PET-OMat-S (machine-learned potential) run on Ti2PtSiGe (I4/m) finished: V/N = 15.5 Å3/atom
PET-OMAD-S (machine-learned potential) run on As2Hf3Sb2Zr (P-3m1), +1.5% biaxial strain in the (10-10) plane finished: V/N = 21.6 Å3/atom
rev-vdW-DF2 run on I3OP (Pmn21), +0.5% uniaxial strain along [001] finished: V/N = 36.8 Å3/atom
r2SCAN+D3(BJ) run on BaO6RuSrTi (F-43m), +3% uniaxial strain along [111] finished: V/N = 12.5 Å3/atom
r²SCAN run on C15 Co2Ta finished: V/N = 12.9 Å3/atom; vs measured: volume 12.59 Å³/atom (diffraction)
SCAN+rVV10 run on rhombohedral KNbO3, -3% biaxial strain in the (11-20) plane finished: V/N = 12.4 Å3/atom; vs measured: unstrained KNbO3 (P4mm): volume 12.98 Å³/atom (diffraction)
WC run on MgZrPd2 (Fm-3m) finished: V/N = 17.1 Å3/atom
r2SCAN+rVV10 run on CrRh6Ru2 (C2/m), -1.2% biaxial strain in the (001) plane finished: V/N = 13.1 Å3/atom
rVV10 run on B4CCl6O (R3m), at 2 GPa finished: V/N = 18.7 Å3/atom; vs measured: B4CCl6O (R3m) at ambient pressure: volume 22.69 Å³/atom (292 K, diffraction)
optB86b-vdW run on IrCo4Ag (P3m1) finished: V/N = 12.5 Å3/atom
HSE06 run on As3GaIn2 (I4/mmm) finished: V/N = 21.6 Å3/atom
PET-OMAD-S (machine-learned potential) run on ordered Sn0.5Ge0.5Se (C2/m) finished: V/N = 23.8 Å3/atom